First-principles data

Ga5AlN2Sb4 (space group P3m1) | PET-OMAD-S (machine-learned potential) | volume 22.4 Å³ per atom
zinc hexafluorostannate (ZnSnF6) (space group P312) | PET-MAD-S 1.6 (machine-learned potential) | volume 12.7 Å³ per atom [measured: ZnSnF6 (R-3): volume = 13.55 Å³/atom (diffraction)]
tribarium diarsenide (Ba3As2) (space group P-3m1) | GGA-PBEsol | density 5.106 g/cm³ | mean distance to the nearest neighbour 3.306 Å | lattice constant a 5.537 Å | mean distance from Ba to its 11 nearest neighbours 3.683 Å [measured: Ba3As2 (phase not stated): density = 4.1 g/cm³ (288 K)]
Sr2Bi3 (space group Immm) | r2SCAN meta-GGA | bulk modulus 38 GPa
TiV2C2N (space group C2) | r2SCAN meta-GGA | density of states within about 0.4 eV of the Fermi level 0.544 states/eV per atom | highest zone-centre vibration of the computed cell 731.0 cm⁻¹ | energy of mixing from Ti3C2N and V3C2N in the Immm structure 15.53 meV/atom
ZrTa2C3 (space group Immm) | HSE06 hybrid DFT | volume 11.5 Å³ per atom
3R-molybdenum(IV) telluride (space group R3m), under biaxial strain of +3% in the (0001) plane | GW (G0W0 from r2SCAN) | calculated smallest direct gap 1.151 eV [measured: unstrained MoTe2 (P63/mmc): smallest direct gap = 1.03 eV (room-temperature photoluminescence)]
magnesia (MgO) (space group P63mc) | r2SCAN meta-GGA (remark: doubtful: two programs disagree under PBEsol) | lattice constant c 26.22 Å
Ba2SrW2O9 (space group R-3m) | r2SCAN meta-GGA | density 7.494 g/cm³ | mean distance to the nearest neighbour 2.081 Å | lattice constant a 5.663 Å | lattice constant c 20.92 Å | mean distance from Ba to its 12 nearest neighbours 2.894 Å | mean distance from Sr to its 12 nearest neighbours 2.783 Å
TaTi3Au2 (space group Amm2) | r2SCAN+D3(BJ)-ATM+SOC | density of states within about 0.2 eV of the Fermi level 0.913 states/eV per atom
BiSb3SSeTe4 (space group Cm) | SevenNet-0+D3(BJ) (machine-learned potential) | energy of formation -0.21 eV per atom
two-layer pseudowollastonite (monocalcium silicate) (space group C2/c), under biaxial strain of +2% in the (001) plane | r2SCAN meta-GGA | lattice constant a 12.04 Å | lattice constant b 6.983 Å | lattice constant c 10.38 Å | density 2.858 g/cm³ | mean distance to the nearest neighbour 1.747 Å | shortest distance from O to its first shell of neighbours 1.586 Å [measured: unstrained CaSiO3 (pseudowollastonite, C2/c): density = 2.9 g/cm³]